| compound | symmetry | system | observed | method | volume per atom [Å^3/atom] |
|---|---|---|---|---|---|
| GaGe | P63/mmc | - | - | AM05 | 19 |
| Mg6SeTe5 | Cmmm, No. 65 | - | - | DFT (PBEsol) | 25 |
| NbMoCSi | R3m | -1.2% biaxial strain in the (11-20) plane | - | DFT (PBEsol) | 13 |
| HfSe2 (hafnium diselenide) | P42/nmc, No. 137 | under 2 GPa pressure | - | MS2 | 23 |
| γ′-trinickel aluminide | Pm-3m, No. 221 | - | - | vdW-DF | 12 |
| In7AlAs8 | Pmm2, No. 25 | (001) plane strained biaxially by +1.5% | - | DFT (PBEsol) | 28 |
| InSbTe3 | Cm | at 0.5 GPa | - | DFT (PBEsol) | 35 |
| 2H-SiC | P63mc | -1.5% biaxial strain in the (10-10) plane | unstrained SiC (P63mc): volume = 10.34 Å³/atom (diffraction) | Vashishta (force field) | 10 |
| ZrSiO4 | C2 | at 4 GPa | ZrSiO4 (I41/amd) at ambient pressure: volume = 10.94 Å³/atom (diffraction) | rigid-ion Morse (force field) | 14 |
| pseudocubic cadmium indium selenide | - | (001) plane strained biaxially by -0.5% | - | DFT (r2SCAN) | 29 |
| Ru2PtAg | P3m1 | at 12 GPa | - | PET-MAD-S 1.6 (machine-learned potential) | 14 |
| cubic aluminum phosphide | - | - | - | GFN1-xTB (tight binding) | 22 |